DFT results

We ran rVV10 on AlSiTe₃ [C2/m, no. 12] (remark: without LO-TO splitting) and found that its highest zone-center phonon frequency is 467 cm⁻¹.

When RuRb₂Br₆ [Fm3̄m, no. 225] is calculated with PBEsol+DMFT, the largest lasting moment of a d shell in the paramagnet is 1.766 μB and the largest instantaneous moment of a d shell is 2.157 μB.

When Rh2ZnAl [P4/mmm] is calculated with BEEF-vdW, the calculated band gap is 0.00 eV.

When HfIn2Ga [I-4m2] is calculated with HISS, the volume is 20.3 Å³ per atom.

When AgPtW [P4/nmm, no. 129] is calculated with GGA-PBEsol, the elastic constant C33 is 290.8 GPa, the elastic constant C44 is 72.60 GPa, the Poisson's ratio (Hill average) is 0.334, the longitudinal speed of sound in a polycrystal is 4.321 km/s, the transverse speed of sound in a polycrystal is 2.155 km/s and the elastic Debye temperature is 287.7 K.

When ordered Mn₂Ga₀.₅Al₀.₅ [Cmmm, no. 65] is calculated with PET-OMat-S (machine-learned potential), the formation energy is -0.21 eV per atom.

We ran GGA-PBEsol on Cu2Sb-type AlMnGe [P4/nmm, no. 129] (uniaxial strain ε = -2% along [001]) and found that its lowest optical phonon at the zone centre (negative if imaginary) is 123.0 cm⁻¹.

When Tl₂VF₄ [I4/mmm, no. 139] ((001)-plane biaxial strain: +1.6%) is calculated with HISS, the calculated band gap is 2.20 eV.

When Ca₂SrTeO₆ [R3̄, no. 148] is calculated with r²SCAN, the static dielectric constant is 11.3.

As measured, unstrained RuB (P-6m2) has a = 2.851, c = 2.855 Å (experimental value quoted from the source's ref. 10). We ran r²SCAN on RuB [P6̄m2, no. 187] ((101̄0)-plane biaxial strain: +2%) and found that its lattice constant c is 2.902 Å, its density is 8.992 g/cm³, its mean distance to the nearest neighbour is 2.189 Å, its shortest distance from Ru to its first shell of neighbours is 2.189 Å, its longest distance from Ru to its first shell of neighbours is 2.208 Å and its strain normal to the (10-10) plane is -1.222 %.

We ran r²SCAN on Cu₂SiS₂Te [Imm2, no. 44] and found that its highest zone-centre vibration of the computed cell is 523.8 cm⁻¹.

When ZnLi₄As₂ [R3̄m, no. 166] is calculated with PET-MAD-S 1.6 (machine-learned potential), the lowest optical phonon at the zone centre (negative if imaginary) is 36.62 cm⁻¹.

When SnFeRuZr [F4̄3m, no. 216] is calculated with r2SCAN+rVV10, the volume is 15.7 Å³ per atom.

When ZnHg3S3Te [Pmn21] is calculated with r²SCAN (remark: without LO-TO splitting), the highest zone-center phonon frequency is 295 cm⁻¹.

We ran GAM on Al₂In₂PSb₃ [P4̄m2, no. 115] (remark: doubtful: the gap is so narrow that the bands may be inverted) and found that its mean electron effective mass is 0.03 electron masses.

When Mg₂Ge₄S₃Se₃ [Cm, no. 8] is calculated with rev-vdW-DF2 (remark: doubtful: it includes the strain energy of another functional's geometry), the formation energy is -0.66 eV per atom.